(110) Ag2HgSnSeS3 surface [#8] / r2SCAN+rVV10 / surface energy: 0.43 J/m2
Hf3Sn [#63] / r2SCAN+rVV10 / shear modulus: 43 GPa / Young's modulus: 116 GPa
Fe7Rh [#229] / r²SCAN / energy of the cheapest swap of two unlike atoms: -0.08 eV
Fe3Pd4 [#139] / r²SCAN / volume: 14.0 Å³/atom
Ra3Sb2O8 [R-3m], (11-20) surface / r²SCAN / surface energy: 0.60 J/m2
ordered Hg0.5Cd0.5Se0.5S0.5 [#160], interstitial H / r2SCAN, against HSE06's band edges / formation energy of interstitial H⁺ at the valence-band top: 0.33 eV
NaMgVO4 [Pnma] / r2SCAN+U / shear modulus: 43 GPa / Young's modulus: 112 GPa
Pb3Bi2Se6 [#166] / optB86b-vdW / volume: 29.1 Å³/atom
Sr7CuTi6Ir2O24 [Cm] / r²SCAN / density: 6.03 g/cm³ / energy above competing phases: 50 meV/atom / cohesive energy: 6.06 eV/atom / states at Fermi level: 0.10 per eV per atom
Cd4BeS5 [#82] / r²SCAN / density-of-states mass of the electrons: 0.20 mₑ / density-of-states mass of the holes: 2.42 mₑ / electrons' least distance to the next band, among the states near their edge: 2.79 eV / electron mass in the lightest direction: 0.20 mₑ / electron mass in the heaviest direction: 0.21 mₑ / distance from the electrons' edge to the other spin's: 0.00 eV
CaNbO4 [#2] / HSEsol / theoretical least direct gap: 4.82 eV / theoretical band gap with spin-orbit coupling: 4.78 eV / density: 3.96 g/cm³ / energy above competing phases: 58 meV/atom
NaSbS2 [#12], neutral missing S atom, S-rich chemical potentials / r²SCAN / formation energy: 1.88 eV
Ag8Hg3RhSn4Se16 [#8] / r²SCAN / volume: 27.7 Å³/atom
CuCrP2Se6 [#15] / HSE / theoretical band gap: 1.57 eV
Ge2Te3 [#12] / HSE / theoretical band gap: 1.16 eV
Bi2MoO6 [#64] / r2SCAN+rVV10 / volume: 13.2 Å³/atom [experiment: Bi2MoO6 (Pca21): volume = 13.62 Å³/atom (diffraction)]